Calculated properties

crystal  space group  system  functional  cell volume per atom [Å^3/atom]  experiment
Ti<sub>2</sub>PdNiSi<sub>4</sub>  Pm, no. 6  -2.4% uniaxial strain along [010]  PET-OMat-S (machine-learned potential)  14  -
La4AsSe2S  Fmmm  -  SevenNet-l3i5 (machine-learned potential)  28  -
hcp elemental ruthenium  P6<sub>3</sub>/mmc, no. 194  -1.6% biaxial strain in the (0001) plane  CHGNet 0.3.0 (machine-learned potential)  14  unstrained Ru (P63/mmc): volume = 13.55 Å³/atom (diffraction)
ScCrB<sub>4</sub>  Cmmm, no. 65  -  PET-OMat-S (machine-learned potential)  9  -
LuVNO  P4/mmm, no. 123  +3% biaxial strain in the (001) plane  r²SCAN  12  -
Sb<sub>2</sub>S<sub>2</sub>Te  I4/mmm, no. 139  -  SevenNet-l3i5 (machine-learned potential)  25  -
Ti6CrAl5  P2/m  -  r²SCAN  16  -
Co<sub>3</sub>AgAu<sub>2</sub>Sb<sub>6</sub>  R-3, no. 148  -  r²SCAN  20  -
PbCd<sub>3</sub>S<sub>4</sub>  Pm, no. 6  -  r²SCAN  27  -
36H-carborundum  P3m1, no. 156  -2.25% biaxial strain in the (0001) plane  MEAM (force field)  10  unstrained SiC (P3m1): volume = 10.33 Å³/atom (diffraction)
Au<sub>8</sub>Ag  I4/mmm, no. 139  -  GGA-PBEsol  17  -
indium monoantimonide  Cmcm, no. 63  -  MACE-MPA-0 (machine-learned potential)  29  InSb (F-43m): volume = 34.12 Å³/atom (diffraction)